We ran DFT-HSE06 on the (11-20) surface of MgScGaO4 [R3m] (6.6 Å film) and found that its calculated direct band gap is 4.741 eV. Experiment gives bulk NaCl (Fm-3m) a band gap of 8.5 eV. We ran DFT (LDA) on the (001) facet of NaCl (sodium chloride) (film thickness 8.4 Å) and found that its calculated direct band gap is 4.858 eV. We ran HSE06@PBE on the (11-20) facet of MgCdZn2S4 (magnesium cadmium zinc sulfide) [P3m1] (film thickness 5.9 Å) and found that its calculated direct band gap is 3.623 eV. We ran PBE0@PBE on the (010) facet of Mg2SnO4 (magnesium tin oxide) [Pbam] (film thickness 4.9 Å) and found that its calculated direct band gap is 5.661 eV. We ran HSE06@PBE on a (110) film of GaSb (about 11 Å thick, with As for the outermost Sb) and found that its calculated direct band gap is 0.877 eV. We ran DFT-r2SCAN on KAgSb2S4 [C2] and found that its calculated direct band gap is 1.230 eV. When bulk CsCl (Pm-3m) is measured, the band gap is 8.1 eV. We ran DFT-PBE on the (110) facet of B1 CsCl (film thickness 9.7 Å) and found that its calculated direct band gap is 4.317 eV. We ran HSE06@PBE on CaZnBiF (calcium zinc bismuth fluoride) [P4/nmm] and found that its calculated direct band gap is 0.705 eV. Experiment gives ZrO2 (tetragonal, P42/nmc) a smallest direct gap of 5.87 eV (film, nanostructure, 5 nm layers in Al2O3 nanolaminate, Al2O3 absorption subtracted, optical transmission and reflection). When the (100) facet of tetragonal ZrO2 (film thickness 10.8 Å) is calculated with HSE06@PBE, the calculated direct band gap is 5.439 eV. Experimentally, GaAlO3 (alloy, R-3c) has a band gap of 6.45 eV (film, XPS energy-loss onset). When GaAlO3 (gallium aluminum oxide) [R3c] is calculated with DFT-PBEsol, the calculated direct band gap is 3.973 eV. We ran HSE06@PBE on the (11-20) facet of BeZn2S2Se [P3m1] (film thickness 5.6 Å) and found that its calculated direct band gap is 3.363 eV. We ran HSE06@PBE on the (001) facet of CsGaS2-mC16 (film thickness 8.3 Å) and found that its calculated direct band gap is 3.761 eV. When the (110) facet of zinc-blende SnC [F-43m] (3.6 Å film with H-terminated surfaces) is calculated with HSE06@PBE, the calculated direct band gap is 4.153 eV. We ran PBE+D3(BJ) on the (11-20) facet of ordered Mg0.4Zn0.6S [R3m] (film thickness 7.7 Å) and found that its calculated direct band gap is 2.871 eV. As measured, BP (F-43m) has a smallest direct gap of 4.25 eV (film, photo- and electroreflectance). We ran DFT-HSE06 on the (110) facet of zinc-blende BP (film thickness 11.3 Å) and found that its calculated direct band gap is 1.971 eV. We ran HSE06@PBE on GaNbO4 (gallium niobium oxide) [C2/m] and found that its calculated direct band gap is 5.841 eV.